DFT results

With r2SCAN, we obtain for tetragonal ordered Cd$_{0.6}$Hg$_{0.4}$Se (I$\bar{4}$m2, #119) a calculated band gap E$_{g}$ of 0.27 eV.
In the lab, unstrained RuAl2 (Fddd) shows a band gap of 0.3 eV (polycrystal, 95% dense, Arrhenius fit of resistivity above 500 K). With WC, we obtain for orthorhombic RuAl$_{2}$ (Fddd, #70) (-1% biaxial strain parallel to (100)) a calculated band gap E$_{g}$ of 0.16 eV.
With HSE06+D3(BJ), we obtain for triclinic Na$_{2}$PtI$_{2}$Br$_{4}$ (P$\bar{1}$, #2) a calculated band gap E$_{g}$ of 1.94 eV.
With r2SCAN+SOC, we obtain for Sr2RhGa (R3m) a calculated band gap E$_{g}$ of 0.00 eV.
With PBEsol, we obtain for rhombohedral Mo$_{2}$AuC (R$\bar{3}$m, #166) a calculated band gap E$_{g}$ of 0.00 eV.
With DD-r2SCANH, we obtain for LaYLuF3Br6 (Cm) a calculated band gap E$_{g}$ of 6.42 eV.
With v2-sregTM, we obtain for hexagonal YHfPt$_{4}$Al$_{2}$ (P$\bar{6}$m2, #187) a calculated band gap E$_{g}$ of 0.00 eV.
Calculations on Cd5Zn3Se4Te4 (R3m) with HSEsol yield a calculated band gap E$_{g}$ of 0.75 eV.
Calculations on GaSiO3 (P-31m) with HSE06 yield a calculated band gap E$_{g}$ of 5.44 eV.
With HSE06, we obtain for tetragonal ZnNiGaAl (P4mm, #99) a calculated band gap E$_{g}$ of 0.00 eV.
Calculations on ZrPdGe (P-62m) with AM05 yield a calculated band gap E$_{g}$ of 0.00 eV.
Experimentally, unstrained AuZn (CsCl type, Pm-3m) has a band gap of 0 eV (a metal, no gap). With LDA, we obtain for cubic AuZn (Pm$\bar{3}$m, #221) (at the lattice parameters of AuCu) a calculated band gap E$_{g}$ of 0.00 eV.
With HSE06, we obtain for rhombohedral ScIn$_{2}$GaN$_{4}$ (R3m, #160) a calculated band gap E$_{g}$ of 2.42 eV.
Calculations on rhombohedral ZnPb$_{3}$Te$_{4}$ (R3m, #160) with HSE06 yield a calculated band gap E$_{g}$ of 1.07 eV.
Calculations on Eu2Cu2SiGe (P-6m2) with PBEsol yield a calculated band gap E$_{g}$ of 0.00 eV.
With HSEsol, we obtain for VZrPtS6 (P3m1) a calculated band gap E$_{g}$ of 0.00 eV.